DFT-PBE gives B20 CoSi (+1% uniaxial strain along [001]) a mean atomic volume of 11 Å³ per atom.
DFT-PBE gives Ge<sub>3</sub>C (R3m, No. 160) a mean atomic volume of 18 Å³ per atom.
PBEsol+D3(BJ) gives rock-salt SrS a mean atomic volume of 26 Å³ per atom. In experiments on SrS (Fm-3m), the volume is 27.26 Å³/atom (diffraction).
BKS (force field) predicts that SiO<sub>2</sub> (P2<sub>1</sub>3, No. 198) (+2.4% uniaxial strain along [110]) (remark: doubtful) has a mean atomic volume of 13 Å³ per atom. When unstrained SiO2 (P213) is measured, the volume is 15.29 Å³/atom (diffraction).